Computed values

We ran DFT (PBE) on Sc substituting for Y in Y2CaSe4 (I41/amd) (1 in 8) and found that its lattice constant a is 8.469 Å, its lattice constant c is 11.95 Å, its mean distance from the doped site to its 6 nearest neighbours is 2.760 Å and its change in volume per atom is -1.401 %. We ran PBE+D3(BJ) on an ultrathin sheet of PbSiCS (R3m, rhombohedral) (number of layers: 1) (remark: doubtful) and found that its ionization potential is 4.50 eV. When a copper substitutional on zinc in zinc oxide (ZnO) (F-43m, cubic) (1/16 substitution) is calculated with DFT (PBEsol), the lattice constant a is 4.547 Å, the mean distance from the doped site to its 4 nearest neighbours is 1.980 Å and the change in volume per atom is -0.222 %. We ran revPBE+D3(BJ) on an ultrathin sheet of 3R-gallium selenide (thickness of 2 layers) and found that its computed smallest direct gap is 1.697 eV. Measurements on GaSe (R3m) find a band gap of 2.3 eV (film, doped, 3 layers, 77 K, Scanning tunnelling spectroscopy). We ran WC on a neutral chlorine-site vacancy in ordered KBr<sub>0.5</sub>Cl<sub>0.5</sub> (P4/mmm, tetragonal) (32-atom cell, μ<sub>i</sub> = μ<sub>i</sub>(pure element)) and found that its formation energy is 5.23 eV. We ran DFT (PBEsol) on AlCuMn<sub>2</sub> (110) (Pmmm, orthorhombic) (film 4.3 angstroms in thickness) and found that its surface energy is 1.88 J/m². When NiCoFe (Imm2, orthorhombic) is calculated with EAM (force field), the bulk modulus is 155 GPa. Experimentally, NiCoFe (alloy, Fm-3m) has a bulk modulus of 177 GPa (from single-crystal sound velocities). When Mo<sub>3</sub>WSe<sub>4</sub>S<sub>2</sub>Te<sub>2</sub> (Pm, monoclinic) is calculated with PBE+D3(BJ) (remark: doubtful), the mean electron effective mass is 0.55 electron masses. We ran r2SCAN+D3(BJ) on Ba3Al3SiGe2 (R32) and found that its density of states within about 0.2 eV of the Fermi level is 0.487 states/eV per atom. We ran DFT (PBE) on Sn<sub>2</sub>Ag<sub>2</sub>CuCo<sub>3</sub> (Pmm2, orthorhombic) (remark: doubtful) and found that its formation energy is 0.27 eV per atom. We ran PBE+D3 on a sheet of GaAlO3 (R3m) (2 layers) and found that its computed band gap is 0.00 eV. Experiment gives GaAlO3 (alloy, R-3c) a band gap of 6.45 eV (film, XPS energy-loss onset). We ran WC on C40 NbSi2 (P6422) and found that its density of states within about 0.4 eV of the Fermi level is 0.323 states/eV per atom.